compound  experiment  functional  Drude plasma energy (mean over directions) [eV]  Drude plasma energy (in the basal plane) [eV]  Drude plasma energy (along c) [eV]  resistivity times mean free path, ρλ (mean over directions) [10⁻¹⁶ Ω m²]  resistivity times mean free path, ρλ (in the basal plane) [10⁻¹⁶ Ω m²]  resistivity times mean free path, ρλ (along c) [10⁻¹⁶ Ω m²]
hcp Ti  plasma energy 2.52 eV (Drude fit by eye to infrared optical constants)  TPSS  3.958  3.884  4.103  11.44  12.70  9.546